Simulation summary

Formula  Symmetry  System  Functional  Remark  Result  observed
fluorite-type cobalt disilicide  -  -  DFT-LDA  without LO-TO splitting  highest Γ-point phonon frequency 354 1/cm  -
CuIn4GaS8  F-43m  +2% (111) biaxial strain  DFT (PBE)  -  mean atomic volume 22.4 Å³/atom  -
sodium tetrachloroindate  R-3m  -  MS2  doubtful: it includes the strain energy of another functional's geometry  formation energy from the elements -1.29 eV per atom  -
platinum(IV) selenide  -  two-dimensional crystal, strained +0.75% along both in-plane axes  DFT (PBEsol)  without LO-TO splitting  highest Γ-point phonon frequency 230 1/cm  -
CdSiN2  R3m  -  MACE-MPA-0 (machine-learned potential)  -  wavenumber of the lowest-lying optical phonon at the Brillouin zone centre (negative if imaginary) 118.9 1/cm  -
Ba2ScNbO6  P4/mmm  -0.5% [110] uniaxial strain  r2SCAN meta-GGA  -  a 4.109 angstrom; c-axis length 8.314 angstrom; theoretical density 6.017 g/cm^3; avg. NN distance r_NN 2.171 angstrom; distance from niobium to the closest atom in its first coordination shell 1.940 angstrom; maximum distance from Nb to its first-shell neighbors 2.054 angstrom  -
MnVAs2  P-3m1  -  r2SCAN meta-GGA  -  mean density of states in a window of roughly ±0.2 eV centred on E_F 0.550 states/eV per atom; ⟨v_F⟩ 3.543 10⁵ m/s; electron spin polarization in an energy window around E_F 27.83 %; largest single-site spin moment (m_max) 3.404 μ_B  -
α-calcium difluoride  -  -1.2% (001) biaxial strain  HSE06@PBE  -  theoretical min. direct gap 9.863 eV  unstrained CaF2 (Fm-3m): smallest direct gap 12.1 eV (far-UV reflectance)
VWO5  I4mm  -  vdW-DF  -  formation energy from the elements -2.28 eV per atom  -
ordered Mg0.5Cd0.5Se  R3m  -  PET-OMAD-S (machine-learned potential)  without LO-TO splitting  highest Γ-point phonon frequency 273 1/cm  -
Y2InN3  P-3m1  -  DFT (PBEsol)  -  incompressibility 172 GPa  -
AgBi2  Cmcm  -  DFT (PBEsol)  doubtful  DOS(E_F) 0.432 states/eV per atom  -
ordered MoSe1.5Te0.5  -  two-dimensional crystal  DFT (PBEsol)  doubtful  ionization energy 4.98 eV  -
LaSO  Cmce  +0.75% uniaxial strain along [100]  r2SCAN meta-GGA  -  mean atomic volume 19.6 Å³/atom  unstrained LaSO (Cmce): volume 19.43 Å³/atom (diffraction)
zinc-blende Si0.5Ge0.5  -  -  PW91  -  mean atomic volume 22.3 Å³/atom  -
alpha-Si3N4  P31c  -2.25% biaxial strain in the (0001) plane  DFT (PBE)  doubtful  ΔE vs. the undeformed cell 16.36 meV per atom  -
potassium tetrafluorocuprate(II)  P21/c  -  r2SCAN+D3(BJ)  -  largest single-site spin moment (m_max) 0.744 μ_B  -
Zn2Cd4SeTe5  Pmm2  -  DFT (PBEsol)  -  theoretical min. direct gap 0.634 eV  -
ordered Ga0.75Al0.25P  Amm2  +0.75% (001) biaxial strain  DFT (PBEsol)  -  mean atomic volume 20.3 Å³/atom  -
zinc-blende mercury(II) selenide  F-43m  -  DFT (PBE)  -  a 6.260 angstrom; theoretical density 7.568 g/cm^3; avg. NN distance r_NN 2.711 angstrom; distance from mercury to the closest atom in its first coordination shell 2.711 angstrom; maximum distance from Hg to its first-shell neighbors 2.711 angstrom  a = 6.085 Å (zincblende, 300 K), density 8.25 g/cm³ (300 K)
cesium lanthanum lithium bromide  Fm-3m  constrained to the Cs2LiLaI6 lattice  DFT (PBEsol)  -  theoretical band-gap energy 3.58 eV  -
tantalum monoarsenide  I41md  -  PET-OMat-S (machine-learned potential)  without LO-TO splitting  highest Γ-point phonon frequency 254 1/cm  highest zone-centre phonon 261 cm⁻¹ (at room temperature, by polarised Raman scattering, on a single crystal)
Co2Ag3Ru  P2/m  -  DFT (PBEsol)  -  mean density of states in a window of roughly ±0.2 eV centred on E_F 1.078 states/eV per atom; electron spin polarization in an energy window around E_F -55.51 %; largest single-site spin moment (m_max) 1.634 μ_B  -
ordered Ge0.75Si0.25  P3m1  -  GFN1-xTB (tight binding)  without LO-TO splitting  highest Γ-point phonon frequency 324 1/cm  -